When BiTaO4 (P-1) is measured, the band gap is 3.06 eV (powder, UV-vis diffuse reflectance).
Q: What does G0W0 from r²SCAN give for BiTaO4 in Pnna (start: r²SCAN)?
A: The min. E$_{g}$^dir (G0W0, r2SCAN start) is 4.67 eV and the minimum direct gap minus fundamental gap from G0W0 on top of r2SCAN is 0.05 eV.

Task: estimate the G0W0 from r²SCAN result for SnTi$_{3}$O$_{8}$ in P2 (start: r²SCAN).
Answer: min. E$_{g}$^dir (G0W0, r2SCAN start) 4.42 eV and minimum direct gap minus fundamental gap from G0W0 on top of r2SCAN 0.20 eV

In experiments on ZnSr2Ge2O7 (P-421m), the band gap is 4.31 eV (powder, 295 K, diffuse reflectance).
Task: estimate the G0W0 from r²SCAN result for melilite-type ZnSr$_{2}$Ge$_{2}$O$_{7}$ (start: r²SCAN).
Answer: min. E$_{g}$^dir (G0W0, r2SCAN start) 6.04 eV and minimum direct gap minus fundamental gap from G0W0 on top of r2SCAN 0.00 eV

As measured, GaP (F-43m) has a smallest direct gap of 2.78 eV (zincblende, 300 K, at zone centre).
Task: estimate the G0W0 from r²SCAN result for 3C-GaP (start: r²SCAN).
Answer: min. E$_{g}$^dir (G0W0, r2SCAN start) 2.87 eV and minimum direct gap minus fundamental gap from G0W0 on top of r2SCAN 0.46 eV

Task: estimate the G0W0 from r²SCAN result for MgTbCsTe$_{3}$ in Cmcm (start: r²SCAN) (remark: 4f levels left out).
Answer: min. E$_{g}$^dir (G0W0, r2SCAN start) 3.24 eV and minimum direct gap minus fundamental gap from G0W0 on top of r2SCAN 0.12 eV

Q: What does G0W0 from r²SCAN give for rocksaline MoMgN$_{2}$ (start: r²SCAN)?
A: The min. E$_{g}$^dir (G0W0, r2SCAN start) is 2.24 eV and the minimum direct gap minus fundamental gap from G0W0 on top of r2SCAN is 0.95 eV.

Task: estimate the G0W0 from r²SCAN result for GaGeO$_{3}$ in P$\bar{3}$1m (start: r²SCAN).
Answer: min. E$_{g}$^dir (G0W0, r2SCAN start) 4.83 eV and minimum direct gap minus fundamental gap from G0W0 on top of r2SCAN 0.07 eV

Task: estimate the G0W0 from r²SCAN result for Cd$_{3}$TeS$_{2}$ in Cc (start: r²SCAN).
Answer: min. E$_{g}$^dir (G0W0, r2SCAN start) 1.91 eV and minimum direct gap minus fundamental gap from G0W0 on top of r2SCAN 0.00 eV

Q: What does G0W0 from r²SCAN give for Nd$_{3}$S$_{2}$Br$_{5}$ in Pnma (remark: 4f levels left out)?
A: The min. E$_{g}$^dir (G0W0, r2SCAN start) is 4.77 eV and the minimum direct gap minus fundamental gap from G0W0 on top of r2SCAN is 0.02 eV.

Task: estimate the G0W0 from r²SCAN result for NdAsTe in Pnma (start: r²SCAN) (remark: 4f levels left out).
Answer: min. E$_{g}$^dir (G0W0, r2SCAN start) 0.63 eV and minimum direct gap minus fundamental gap from G0W0 on top of r2SCAN 0.03 eV

Q: What does G0W0 from r²SCAN give for chalcopyrite ZnGeSb$_{2}$ (start: r²SCAN)?
A: The min. E$_{g}$^dir (G0W0, r2SCAN start) is 0.69 eV and the minimum direct gap minus fundamental gap from G0W0 on top of r2SCAN is 0.00 eV.

Task: estimate the G0W0 from r²SCAN result for Zn5TeSe4 in I-4m2 (start: r²SCAN).
Answer: min. E$_{g}$^dir (G0W0, r2SCAN start) 2.36 eV and minimum direct gap minus fundamental gap from G0W0 on top of r2SCAN 0.00 eV

Task: estimate the G0W0 from r²SCAN result for Cd$_{2}$GeO$_{4}$ in Pnma (start: r²SCAN).
Answer: min. E$_{g}$^dir (G0W0, r2SCAN start) 3.66 eV and minimum direct gap minus fundamental gap from G0W0 on top of r2SCAN 0.00 eV

Task: estimate the G0W0 from r²SCAN result for β-Ge$_{3}$N$_{4}$ (start: r²SCAN).
Answer: min. E$_{g}$^dir (G0W0, r2SCAN start) 4.13 eV and minimum direct gap minus fundamental gap from G0W0 on top of r2SCAN 0.00 eV

Q: What does G0W0 from r²SCAN give for Bi3InTe6 in R3m (start: r²SCAN)?
A: The min. E$_{g}$^dir (G0W0, r2SCAN start) is 0.99 eV and the minimum direct gap minus fundamental gap from G0W0 on top of r2SCAN is 0.46 eV.

Q: What does G0W0 from r²SCAN give for SiAs$_{4}$Te$_{8}$ in F$\bar{4}$3m (start: r²SCAN)?
A: The min. E$_{g}$^dir (G0W0, r2SCAN start) is 1.32 eV and the minimum direct gap minus fundamental gap from G0W0 on top of r2SCAN is 0.68 eV.

Q: What does G0W0 from r²SCAN give for brownmillerite-type In$_{2}$Sr$_{2}$O$_{5}$ (start: r²SCAN)?
A: The min. E$_{g}$^dir (G0W0, r2SCAN start) is 2.91 eV and the minimum direct gap minus fundamental gap from G0W0 on top of r2SCAN is 0.00 eV.

Q: What does G0W0 from r²SCAN give for K3Tl(TeO3)2 in P-3 (start: r²SCAN)?
A: The min. E$_{g}$^dir (G0W0, r2SCAN start) is 5.43 eV and the minimum direct gap minus fundamental gap from G0W0 on top of r2SCAN is 0.31 eV.

Q: What does G0W0 from r²SCAN give for SnPbTe$_{2}$ in R$\bar{3}$m (start: r²SCAN)?
A: The min. E$_{g}$^dir (G0W0, r2SCAN start) is 0.69 eV and the minimum direct gap minus fundamental gap from G0W0 on top of r2SCAN is 0.00 eV.

Task: estimate the G0W0 from r²SCAN result for Hf$_{2}$CsBr$_{9}$ in P2/c.
Answer: min. E$_{g}$^dir (G0W0, r2SCAN start) 5.49 eV and minimum direct gap minus fundamental gap from G0W0 on top of r2SCAN 0.10 eV

Experiment gives NbS3 (type II, P21/m) a band gap of 0.38 eV (Peierls (CDW) gap 2Δ, below the Peierls transition, resistivity).
Task: estimate the G0W0 from r²SCAN result for NbS3-I in P-1 (start: r²SCAN).
Answer: min. E$_{g}$^dir (G0W0, r2SCAN start) 1.37 eV and minimum direct gap minus fundamental gap from G0W0 on top of r2SCAN 0.26 eV

Task: estimate the G0W0 from r²SCAN result for CdK$_{2}$Te$_{2}$ in Ibam (start: r²SCAN).
Answer: min. E$_{g}$^dir (G0W0, r2SCAN start) 3.38 eV and minimum direct gap minus fundamental gap from G0W0 on top of r2SCAN 0.00 eV

Task: estimate the G0W0 from r²SCAN result for CaTa2O6 in Pnma (start: r²SCAN).
Answer: min. E$_{g}$^dir (G0W0, r2SCAN start) 5.58 eV and minimum direct gap minus fundamental gap from G0W0 on top of r2SCAN 0.00 eV

Q: What does G0W0 from r²SCAN give for ordered RuSe$_{0.5}$S$_{1.5}$ in P2$_{1}$ (start: r²SCAN)?
A: The min. E$_{g}$^dir (G0W0, r2SCAN start) is 1.18 eV and the minimum direct gap minus fundamental gap from G0W0 on top of r2SCAN is 0.30 eV.